BiCuOTe [P4/nmm] | r²SCAN | shear modulus 22 GPa | Young modulus 60 GPa
In₁₂PrS₃₆Y₁₁ [Pm] | HSE06+D3 | volumetric mass density 3.83 g/cm^3 | energy above the lowest-energy combination of other phases 126 meV/atom
ordered Cd₀.₂Zn₀.₈Te₀.₈Se₀.₂ [Imm2] | evGW0 | calculated band gap E_g 2.38 eV
ordered HgGeSb₁.₅P₀.₅ [C2] | r2SCAN+rVV10 | shear modulus 25 GPa | Young modulus 65 GPa
CoSi₄ [I4/mmm], (112) facet, non-spin-polarized | GGA-PBEsol | γ_surf 1.39 J/m2
cubic Na₂S | r2SCAN+rVV10 | volumetric mass density 1.90 g/cm^3 | energy above the lowest-energy combination of other phases -598 meV/atom | atomization energy per atom 3.05 eV atom⁻¹ [experiment: density = 1.856 g/cm³ (C1), cohesive energy = 208 kcal/mol, or 3.01 eV per atom (298 K)]
Ba₂InO₆Ta [Fm-3m], (100) facet | r²SCAN | E_ads (NH₃, metal/metalloid ion site) -1.03 eV
Li2ReBr6 [C2/m], (111) surface | r2SCAN+rVV10 | γ_surf 0.21 J/m2
AlN₂Ti [P4/mmm] | r²SCAN | E_f -1.52 eV atom⁻¹
Ni₃Sn₄ [C2/m] | r²SCAN | shear modulus 55 GPa | Young modulus 143 GPa [experiment: shear modulus = 50 GPa (293 K, from Young's modulus and Poisson's ratio measured in compression), Young's modulus = 133.3 GPa (293 K, static compression test)]
BeCd₃S₄ [I-42m], (102) facet | r2SCAN+rVV10 | electron affinity χ from a semilocal functional 4.17 eV | E_vac − E_VBM (semilocal DFT) 6.37 eV
Al₂PdTc [P4/mmm] | r²SCAN | calculated band gap E_g 0.00 eV